Computed values

* GeSi2O6 [C2]: DFT (r2SCAN) volume per atom 12.9 Å^3/atom
* HfTi3N [Pmn21]: r²SCAN+rVV10 volume per atom 15.4 Å^3/atom
* Nd2Rh3Al9 [Cmcm]: DFT (r2SCAN) volume per atom 17.1 Å^3/atom
* normal spinel Al2MgO4: hybrid DFT (HSE06) volume per atom 9.4 Å^3/atom [measured: volume 9.45 Å³/atom (diffraction)]
* Y2TiAl3 [R-3m]: DFT (PBEsol) volume per atom 20.4 Å^3/atom
* Na2W2O7 [P-1]: r²SCAN+rVV10 volume per atom 13.1 Å^3/atom [measured: Na2W2O7 (Cmce): volume 14.36 Å³/atom (diffraction)]
* AlCdSbTe [#29]: hybrid DFT (HSE06) volume per atom 32.0 Å^3/atom
* orthorhombic ErO3V: DFT (r2SCAN) volume per atom 11.0 Å^3/atom
* Se4Ti3 [#12]: DFT (r2SCAN) volume per atom 20.2 Å^3/atom
* sulvanite Cu3NbTe4 [#215]: r²SCAN+rVV10 volume per atom 25.8 Å^3/atom
* GeIn2S [#122]: r²SCANh volume per atom 27.6 Å^3/atom
* Tl2Cu2SnS4 [Ibam]: DFT (r2SCAN) volume per atom 23.0 Å^3/atom [measured: volume 22.58 Å³/atom (175 K, diffraction)]
* Al3MgNi12 [#123]: DFT (r2SCAN) volume per atom 11.2 Å^3/atom
* ordered Sn0.5Ge0.5O2 [#65]: r²SCAN+rVV10 volume per atom 10.6 Å^3/atom
* F2SSr2 [#164]: DFT (r2SCAN) volume per atom 20.7 Å^3/atom
* La2Pt3Si [#11]: DFT (r2SCAN) volume per atom 21.5 Å^3/atom
* soda niter (NNaO3): r²SCAN+rVV10 volume per atom 11.8 Å^3/atom [measured: volume 12.69 Å³/atom (diffraction)]
* Ba2CuPd [#160]: r²SCAN+rVV10 volume per atom 36.1 Å^3/atom
* GeHgTe [#44]: r²SCAN+rVV10 volume per atom 30.5 Å^3/atom
* S6Sn5 [#12]: r²SCAN+rVV10 volume per atom 24.3 Å^3/atom
* AlCdSSb [#160]: r²SCAN+rVV10 volume per atom 27.0 Å^3/atom
* Dy5Se4Sn [#87]: r²SCAN+rVV10 volume per atom 24.6 Å^3/atom
* InMgSr3 [#63]: DFT (LDA) volume per atom 34.8 Å^3/atom
* Sc2InN [P63/mmc]: DFT (r2SCAN) volume per atom 17.1 Å^3/atom
* HfO8Te3 [#206]: hybrid DFT (HSE06) volume per atom 15.6 Å^3/atom [measured: volume 14.99 Å³/atom (diffraction)]
* Cu2CoB2O6 [P21/c]: r²SCAN+U volume per atom 9.9 Å^3/atom [measured: volume 9.90 Å³/atom (diffraction)]
* EuIr2Si2 [#139]: DFT (r2SCAN) volume per atom 17.1 Å^3/atom [measured: volume 16.78 Å³/atom (diffraction)]
* orthorhombic FeGaO3 [Pna21]: r²SCAN+U volume per atom 10.5 Å^3/atom
* Cr2GeO6 [P42/mnm]: r²SCAN+U volume per atom 9.4 Å^3/atom
* Ba3Nb6O26Si4 [#189]: DFT (r2SCAN) volume per atom 14.0 Å^3/atom [measured: volume 14.04 Å³/atom (diffraction)]
* CrO(PO4) [P4/n]: r²SCAN+U+rVV10 volume per atom 10.9 Å^3/atom
* Bi5Nb3O15 [Pnc2]: HSE06+D3 volume per atom 13.8 Å^3/atom